Computed values

PET-OMAD-S (machine-learned potential) predicts that Sb₃AlPAs₃ (space group #6) has a bulk modulus K of 49 GPa.
LDA predicts that Au₃Sn (space group #221) has a bulk modulus K of 148 GPa.
PET-OMat-S (machine-learned potential) gives CdMg2CuO4 (space group Pm) a bulk modulus K of 104 GPa.
PBEsol gives TiO₂ (space group #136) (constrained to the SnO₂ lattice) (remark: doubtful) a bulk modulus K of 97 GPa. In the lab, unstrained TiO2 (rutile, P42/mnm) shows a bulk modulus of 216 GPa (298 K).
PET-OMat-S (machine-learned potential) gives PdAl₂Ge₂ (space group #164) a bulk modulus K of 77 GPa.
PBE gives L12 TiAl₃ a bulk modulus K of 106 GPa. In the lab, TiAl3 (I4/mmm) shows a bulk modulus of 97 GPa (ultrasonic pulse echo).
LDA gives BP (space group #194) a bulk modulus K of 74 GPa. Experimentally, BP (diamond-like, F-43m) has a bulk modulus of 174 GPa.
PET-OMat-S (machine-learned potential) gives Ni₂GeSi (space group #31) a bulk modulus K of 148 GPa.
MACE-MPA-0 (machine-learned potential) gives Zr₂VRu₃Si₃ (space group #38) a bulk modulus K of 206 GPa.
PET-OMat-S (machine-learned potential) predicts that MnAl₃ (space group #221) has a bulk modulus K of 106 GPa.
MACE-MPA-0+D3(BJ) (machine-learned potential) gives LiZnBiS₄ (space group #82) (at 0.5 gigapascals) (remark: doubtful: it relaxed to a cell whose proportions differ from the given one's by over 8%) a bulk modulus K of 41 GPa.
AM05 predicts that SbO (space group #221) has a bulk modulus K of 111 GPa.